Simulation summary

- 6H-zinc(II) sulfide: HSE06@PBE calculated band gap 3.4 eV [experimental value: band gap 3.84 eV (6H)]
- BeZnPb2As4 (space group I-42m): r2SCAN electronic DOS in a window of about ±0.2 eV centered on the Fermi energy 0.052 states/eV per atom
- manganese silicon telluride (space group #163): LDA (remark: not the ground state) total magnetic moment per atom 1.2 μ_B/atom
- Cs2MoBr5I (space group #107), -1.5% equibiaxial strain in (001): MACE-MPA-0 (machine-learned potential) E_strain 0.934 meV/atom, average of the two in-plane principal stresses (tension taken as positive) -0.271 GPa
- ZnCd3SeTe3 (space group #38): HSE06 calculated band gap 1.5 eV
- hafnium molybdate (space group #164): rVV10 (remark: doubtful: it relaxed to a cell whose proportions differ from the given one's by over 8%) lowest optical phonon frequency at Γ (imaginary shown as negative) 19.67 cm-1
- MoCo5 (space group #65), biaxially strained by +3% in the (100) plane, cell otherwise fixed: BEEF-vdW total magnetic moment per atom 0.9 μ_B/atom
- MnPtZn2 (space group I4/mmm), at 3 GPa: r2SCAN longitudinal wave speed cL in a polycrystal 4.631 km s⁻¹, aggregate shear-wave velocity VS 2.370 km s⁻¹, θD^el 329.6 K
- O3-lithium chromite, -1.6% axial strain in the [0001] direction: PBEsol (remark: not the ground state) calculated band gap 0.9 eV
- SrPdCuGe2 (space group #119): MACE-MPA-0 (machine-learned potential) isotropic shear modulus μ (Hill approximation) 29.03 GPa, Young's modulus (Voigt–Reuss–Hill average) 76.23 GPa, elastic constant C11 117.5 GPa, elastic constant C12 25.02 GPa, elastic constant C13 57.01 GPa, elastic constant C33 99.76 GPa
- NbW2Mo8 (space group #12), +2.4% equibiaxial strain in (001): r2SCAN volume 16 Å^3/atom
- Fe6AlSnC2 (space group #123), P4/mmm chemical order, 67% hetero-pairs: PBEsol+DMFT calculated band gap 0.0 eV
- BF2 (space group P21/c), at 1 GPa: rev-vdW-DF2 calculated band gap 4.9 eV
- BaAgSi6 (space group #123): PET-OMat-S (machine-learned potential) incompressibility 67 GPa
- zinc blende magnesium selenide (space group #216): LDA volume 26 Å^3/atom
- CoPd (space group #221), cell parameters taken from CoNi: SCAN electronic DOS in a window of about ±0.2 eV centered on the Fermi energy 0.652 states/eV per atom, mean Fermi velocity ⟨vF⟩ 5.378 10⁵ m/s, spin polarization near EF -75.85 %, maximum atom-resolved spin moment 2.008 μB [experimental value: unstrained CoPd (phase not stated): ordered moment 1.97 μB (for Co, neutron diffraction)]
- W2Ir3Co3 (space group #6): PBEsol total magnetic moment per atom 0.1 μ_B/atom
- C4H4Cl2 (space group P-1): HSE06+D3 a 4.217 Å, unit-cell edge length b 5.564 Å, lattice constant c 11.93 Å, calculated density 1.470 g/cm3, average nearest-neighbor distance ⟨dNN⟩ 1.209 Å, shortest H nearest-neighbour distance 1.081 Å
- L10 MnPd: PBEsol volume 14 Å^3/atom [experimental value: volume 14.84 Å³/atom (diffraction)]
- SrMnNiGe2 (space group #22), I-4m2 configuration: PBEsol volume 18 Å^3/atom
- PdGe2 (space group #64), +1.5% axial strain in the [001] direction: HSE06 calculated band gap 0.0 eV
- AgGaP2Se6 (space group #163), +0.5% equibiaxial strain in (0001): r²SCAN+D3(BJ) volume 24 Å^3/atom [experimental value: unstrained AgGaP2Se6 (P-31c): volume 23.44 Å³/atom (diffraction)]
- SrSiS3 (space group #221): MACE-MPA-0 (machine-learned potential) volume 20 Å^3/atom
- In2Ge2O7 (space group Fd-3m), -1.5% biaxial strain in the (111) plane: r2SCAN volume 10 Å^3/atom [experimental value: unstrained In2Ge2O7 (C2/m): volume 12.54 Å³/atom (diffraction)]
- Ti5CuNi2 (space group #123): BEEF-vdW calculated band gap 0.0 eV
- Sc4CoPd2Zn (space group #166): r2SCAN calculated band gap 0.0 eV
- Hg2TeS (space group P1), +3.6% uniaxial strain along [100]: HSE06 calculated band gap 1.4 eV
- CuInSeS (space group #9), P1 chemical order, 67% hetero-pairs: HSE06 calculated band gap 1.0 eV [experimental value: CuInSeS (alloy, I-42d): band gap 1.2 eV]
- Li2CuSbS4 (space group #7): PET-MAD-S 1.6 (machine-learned potential) volume 21 Å^3/atom
- Pb5Mg2Se2Te5 (space group #160): HSE06 calculated lowest direct band-gap energy E_dir 1.000 eV
- In2GaTeSe2 (space group #8): LDA harmonic average of the effective mass of holes over crystal directions 0.148 mₑ
- NbCo2Pt (space group #225): HSE06 (remark: doubtful: it includes the strain energy of another functional's geometry) formation enthalpy -0.5 eV per atom